formula & space group & measured & method & V/N [Å^3/atom] \\
\hline
Al$_{2}$CuPt & #225 & - & LDA & 13.2 \\
ScTaC2 & R3m & - & r²SCAN & 12.3 \\
TlIn4I5 & Immm & - & GAM & 48.7 \\
SnKAs & #156 & SnKAs (P63mc): volume 31.13 Å³/atom (diffraction) & GGA-PBEsol & 31.0 \\
ZrTiGe & #129 & - & r²SCAN & 18.5 \\
GaPdNb$_{6}$ & #200 & - & HSE03 & 17.1 \\
TaLuSe$_{4}$ & #13 & - & GGA-PBEsol & 23.6 \\
Cu$_{3}$Pt & #65 & - & LDA & 12.1 \\